First-principles data

Within DFT (PBEsol), the (111) cubic CuRu3 surface (space group Pm-3m) (film thickness 6.5 Å) is found to have a magnetic moment per atom of 0.2 μ_B/atom.
Within PET-MAD-S 1.6 (machine-learned potential), Sr2TiSnO6 (space group I4/m) is found to have a V/N of 13 Å3/atom.
Within PET-OMat-S (machine-learned potential), the (100) tetragonal LaRh2InSb surface (space group I4mm) (film thickness 4.4 Å) is found to have an E_surf of 0.8 J/m^2.
The (100) surface of MgTe3 (space group P-421m) (7.8 Å film) was studied in DFT (PBEsol) (remark: doubtful: the cells may differ in a second way, such as a distortion that only some of them made, so their differences needn't come from the stated change), where its calculated Eg equals 0.5 eV.
In experiments on Al0.5In0.5N (alloy, wurtzite, P63mc), the optical gap is 2.56 eV (film, sputtered on sapphire, degenerate n-type 10^20-10^21 cm-3, Burstein-Moss shifted). The (11-20) surface of InAlN2 (space group P3m1) (8.3 Å film) was studied in DFT (PBEsol), where its calculated Eg equals 1.0 eV.
Measurements on WS2 (R3m) find an optical gap of 1.95 eV (film, 1 layer, 295 K, micro-photoluminescence peak). Within PW91, a freestanding sheet of 3R-WS2 (3 monolayers) is found to have a calculated Eg of 1.1 eV.
W on the Ta site (W_{Ta}) (site 2 of 2) in rhombohedral KLiTa2O6 (space group R3) (substituted fraction x = 1/8) was studied in DFT (PBE) (remark: doubtful), where its total spin moment ms of the cell equals 0.332 μ_B and its highest spin magnetic moment among all atomic sites equals 0.149 μ_B.
Within PBE0, the (11-20) ilmenite CdSnO3 surface (space group R-3) (film thickness 5.5 Å) is found to have an electron affinity of 4.5 eV.
orthorhombic RhCu2Ni (space group Pmm2) was studied in DFT (PBEsol), where its near-Fermi-level density of states (DOS, window half-width ≈ 0.4 eV) equals 1.094 states/eV per atom.
Within revTPSS, In on the Si site (In_{Si}) (10-fold site) in rhombohedral RuPdSi4 (space group R-3m) (substituted fraction x = 1/16) is found to have a near-Fermi-level density of states (DOS, window half-width ≈ 0.4 eV) of 0.394 states/eV per atom.
InGa3B2P6 (space group C2) was studied in HSE06@PBE, where its calculated Eg equals 1.7 eV.
Within DFT (LDA), Ga on the Pb site (Ga_{Pb}) in trigonal TiPb2S6 (space group P-3m1) (substituted fraction x = 1/8) (remark: doubtful: it includes the strain energy of another functional's geometry) is found to have an energy of substitution of -1.0 eV.
Within DFT (PBEsol), Zn on the Mg site (Zn_{Mg}) (10-fold site) in rhombohedral Mg4GaBi (space group R-3m) (substituted fraction x = 1/16) is found to have an energy of substitution of 0.4 eV.
A sheet of HfSSe (space group C2/m) (2 layers) was studied in HSE06@PBE, where its ionisation energy equals 6.3 eV.
When In2O3 (Ia-3) is measured, the ionisation energy is 8.15 eV. Within DFT (PBE), the (0001) corundum-type In2O3 surface (film thickness 4.9 Å) is found to have an ionisation energy of 5.6 eV.
FeSi-type RuSi (space group P2_13) was studied in SevenNet-0 (machine-learned potential), where its V/N equals 13 Å3/atom.
the (110) tetragonal TiAu4 surface (space group I4/m) (film thickness 9.1 Å) was studied in DFT (r2SCAN), where its near-Fermi-level density of states (DOS, window half-width ≈ 0.2 eV) equals 0.699 states/eV per atom.
Within PET-OMat-S (machine-learned potential), rhombohedral Cd2Mn3Te5 (space group R3m) (remark: not the ground state; without LO-TO splitting) is found to have a top zone-centre optical mode of 191 cm⁻¹.
the (100) tetragonal rutile VO2 surface (film thickness 4.5 Å) was studied in DFT (LDA), where its E_surf equals 1.2 J/m^2.
rhombohedral ordered MgS0.5Se0.5 (space group R3m) was studied in DFT (LDA), where its lattice parameter a equals 4.055 angstrom, its unit-cell parameter c equals 19.90 angstrom, its D_calc equals 2.805 g/cc, its average nearest-neighbor distance ⟨dNN⟩ equals 2.456 angstrom and its shortest interatomic distance d_min equals 2.426 angstrom.
Measurements on Si (Fd-3m) find a smallest direct gap of 3.4 eV (298 K, at Γ). hexagonal diamond Si (space group P6_3/mmc) was studied in DFT (PBE), where its calculated minimum direct band gap equals 0.995 eV.
trigonal Na6S5O (space group P3) was studied in DFT (PBEsol), where its lattice parameter a equals 7.479 angstrom and its unit-cell parameter c equals 5.311 angstrom.
Within PBE+D3, neutral Be on the P site (Be_{P}) in rhombohedral K4BePAs (space group R3m) (pure-element reservoirs, 28-atom supercell) (remark: doubtful: it includes the strain energy of another functional's geometry) is found to have a ΔEf of 5.1 eV.
Ti2ZrNbSi8 (space group Cm) was studied in DFT (PBE), where its near-Fermi-level density of states (DOS, window half-width ≈ 0.4 eV) equals 0.345 states/eV per atom.
the (001) orthorhombic CePtSi2 surface (space group Cmcm) (film thickness 6.4 Å) was studied in MACE-MPA-0 (machine-learned potential), where its E_surf equals 1.1 J/m^2.
rhombohedral Sr2NCl (space group R-3m) (ε_biaxial = +1%, strain plane (0001)) was studied in HSE06@PBE, where its calculated largest eigenvalue gap in the neighborhood of the Fermi level equals 3.020 eV and its calculated energy gap between occupied and unoccupied states equals 3.020 eV.
Within DFT (PBEsol), the (010) monoclinic Ge2BiSbTe5 surface (space group Cm) (film thickness 9.1 Å) is found to have a WF of 4.7 eV.
A freestanding sheet of monoclinic WMoSe2Te2 (space group Pm) (3 monolayers) was studied in DFT (r2SCAN) (remark: doubtful), where its ionisation energy equals 5.1 eV.
Within HSE06@PBE, the (001) monoclinic ordered Ge0.5Si0.5O2 surface (space group P2/c) (film thickness 4.7 Å) is found to have a calculated Eg of 5.9 eV.
Within DFT (PBE), tetragonal ordered Al0.5Ga0.5P (space group P-4m2) is found to have a V/N of 21 Å3/atom.
Zn on the In site (Zn_{In}) in orthorhombic InOF (space group Fddd) (substituted fraction x = 1/8) was studied in DFT (PBE), where its lattice parameter a equals 7.078 angstrom, its unit-cell parameter b equals 8.438 angstrom, its unit-cell parameter c equals 10.38 angstrom, its average nearest-neighbor distance at the 6-coordinate dopant site equals 2.113 angstrom and its volumetric strain based on volume per atom equals -2.091 %.
the (11-20) hexagonal ZnSnN2 surface (space group P-6m2) (film thickness 7.3 Å) was studied in DFT (LDA), where its E_surf equals 1.2 J/m^2.